Simulation summary

When ordered Ba0.5Sr0.5Si2 [P-3m1, no. 164] is calculated with r2SCAN+rVV10, the average volume per atom is 24.2 Å³/atom.
When Co3Ru3MoTi [Pm, no. 6] is calculated with SevenNet-l3i5 (machine-learned potential) (remark: without LO-TO splitting), the maximum zone-center phonon frequency (no LO-TO splitting) is 264 cm⁻¹.
We ran HSEsol on SnWS3Se [Ima2] and found that its calculated bandgap energy is 0.00 eV.
When rock-salt ScN [Fm-3m] is calculated with SCAN, the average volume per atom is 11.3 Å³/atom. In the lab, it shows a volume of 11.39 Å³/atom (diffraction).